First-principles data

Fe2PtCo in Pmmm / DFT (LDA) / density of electronic states g(E) within roughly 0.2 eV on either side of the Fermi level: 1.543 states/eV per atom / average electron speed at the Fermi level: 2.122 10⁵ m/s / near-EF spin polarization: 40.41 % / largest local spin magnetic moment μ_spin: 1.976 Bohr magnetons
ZrHf3N4 in Cmmm, orthorhombic, under 3 GPa / PW91 / density of electronic states g(E) within roughly 0.2 eV on either side of the Fermi level: 0.324 states/eV per atom
NbTi2Hf2N5 in Cm, monoclinic, +1% uniaxial deformation along [001] / DFT-PBE / density of electronic states g(E) within roughly 0.2 eV on either side of the Fermi level: 0.314 states/eV per atom
MoC in P4/nmm, tetragonal, under 10 GPa / DFT-PBE / density of electronic states g(E) within roughly 0.2 eV on either side of the Fermi level: 0.508 states/eV per atom / average electron speed at the Fermi level: 6.077 10⁵ m/s / enthalpy difference with respect to the NiAs-type structure: 123.8 meV per atom
SnCdCu2O4 in P-3m1, trigonal / DFT (r2SCAN) / density of electronic states g(E) within roughly 0.2 eV on either side of the Fermi level: 0.329 states/eV per atom / near-EF spin polarization: -67.98 % / largest local spin magnetic moment μ_spin: 0.198 Bohr magnetons
K2WCl6 in Fm-3m, +1% biaxial strain in the (001) plane / DFT (r2SCAN) / density of electronic states g(E) within roughly 0.2 eV on either side of the Fermi level: 1.164 states/eV per atom / E_strain: 0.276 meV per atom / ⟨σ∥⟩ (tension positive): 0.218 GPa
Al2ZnTe4, two-dimensional crystal / WC / density of electronic states g(E) within roughly 0.2 eV on either side of the Fermi level: 0.205 states/eV per atom
Ta2NbTi2C5 in R3m, rhombohedral / DFT (LDA) / density of electronic states g(E) within roughly 0.2 eV on either side of the Fermi level: 0.314 states/eV per atom
NiAs-type MoN in P63/mmc / DFT-PBE / density of electronic states g(E) within roughly 0.2 eV on either side of the Fermi level: 0.482 states/eV per atom
MoHfS4, two-dimensional crystal / DFT (r2SCAN) / density of electronic states g(E) within roughly 0.2 eV on either side of the Fermi level: 0.383 states/eV per atom / near-EF spin polarization: 68.43 %
Ta2Nb3C2N3 in Amm2 / DFT-PBE / density of electronic states g(E) within roughly 0.2 eV on either side of the Fermi level: 0.496 states/eV per atom
Ag2CuSn in P-6m2, at 4 GPa / r2SCAN+rVV10 / density of electronic states g(E) within roughly 0.2 eV on either side of the Fermi level: 0.304 states/eV per atom
NiTi3Si4 in Pm, monoclinic / rSCAN / density of electronic states g(E) within roughly 0.2 eV on either side of the Fermi level: 0.443 states/eV per atom
Ni3Mn in Pm-3m, cubic, lattice fixed to that of MnPt3 / RPBE / density of electronic states g(E) within roughly 0.2 eV on either side of the Fermi level: 0.939 states/eV per atom / average electron speed at the Fermi level: 2.949 10⁵ m/s / near-EF spin polarization: -51.09 % / largest local spin magnetic moment μ_spin: 3.628 Bohr magnetons; vs observed: unstrained Ni3Mn (alloy, Pm-3m): ordered moment = 3.2 μB (for Mn, Neutron diffraction)
CuSbTe2 in P3m1, trigonal / DFT (LDA) / density of electronic states g(E) within roughly 0.2 eV on either side of the Fermi level: 0.475 states/eV per atom / average electron speed at the Fermi level: 4.274 10⁵ m/s
Gd2SeP in R-3m, rhombohedral, +1% (0001) biaxial strain / DFT-PBEsol (remark: doubtful) / density of electronic states g(E) within roughly 0.2 eV on either side of the Fermi level: 0.545 states/eV per atom
L12 PtPd3 in Pm-3m, cubic, lattice fixed to that of Pd3Fe / DFT (r2SCAN) / density of electronic states g(E) within roughly 0.2 eV on either side of the Fermi level: 1.743 states/eV per atom / average electron speed at the Fermi level: 2.925 10⁵ m/s
Ni2In-type InCu2, under 6 GPa / DFT-PBE / density of electronic states g(E) within roughly 0.2 eV on either side of the Fermi level: 0.181 states/eV per atom
CoPdSi2 in P21, +3% uniaxial strain along [010] / DFT-PBEsol / density of electronic states g(E) within roughly 0.2 eV on either side of the Fermi level: 0.420 states/eV per atom / E_strain: 4.582 meV per atom / σ (uniaxial, tension positive): 3.884 GPa
MnFeAs2O6 in Cm, +1% biaxial strain in the (001) plane / DFT-PBE / density of electronic states g(E) within roughly 0.2 eV on either side of the Fermi level: 0.304 states/eV per atom / near-EF spin polarization: -52.82 % / largest local spin magnetic moment μ_spin: 3.864 Bohr magnetons / E_strain: 0.523 meV per atom / ⟨σ∥⟩ (tension positive): 0.593 GPa
MoTa in Cmmm, orthorhombic / optB88-vdW / density of electronic states g(E) within roughly 0.2 eV on either side of the Fermi level: 0.697 states/eV per atom / average electron speed at the Fermi level: 6.741 10⁵ m/s
InBAs2 in R3m, rhombohedral / rSCAN / density of electronic states g(E) within roughly 0.2 eV on either side of the Fermi level: 0.052 states/eV per atom
W2Re in Fmmm / DFT-PBE / density of electronic states g(E) within roughly 0.2 eV on either side of the Fermi level: 0.753 states/eV per atom / average electron speed at the Fermi level: 6.768 10⁵ m/s
MoVS5 in I4mm, tetragonal / DFT (LDA) / density of electronic states g(E) within roughly 0.2 eV on either side of the Fermi level: 0.669 states/eV per atom